DFT results

When C12H8N2O4 (P-1) (at 1 gigapascals) is calculated with rVV10 (remark: doubtful), the hole mass (harmonic mean over directions) is 5.842 m_e.

When NdOI (P4/nmm) is calculated with PBEsol+SOC, the net magnetic moment is 0.99 μB per atom.

When Mo4CrNb (Cmmm) is calculated with SevenNet-0 (machine-learned potential), the formation energy is -0.02 eV per atom.

We ran GGA-PBEsol on V2ZnO4 (I41/amd) (+3% equibiaxial strain in (001)) and found that its lattice constant a is 6.024 Å, its lattice constant c is 8.081 Å, its density is 5.239 g/cm³, its mean distance to the nearest neighbour is 1.973 Å, its shortest distance from V to its first shell of neighbours is 2.007 Å and its longest distance from V to its first shell of neighbours is 2.020 Å. As measured, unstrained V2ZnO4 (I41/amd) has a = 5.953, c = 8.374 Å (1.8 K, neutron powder diffraction). As measured, unstrained V2ZnO4 (spinel, Fd-3m) has a density of 5.16 g/cm³ (X-ray density).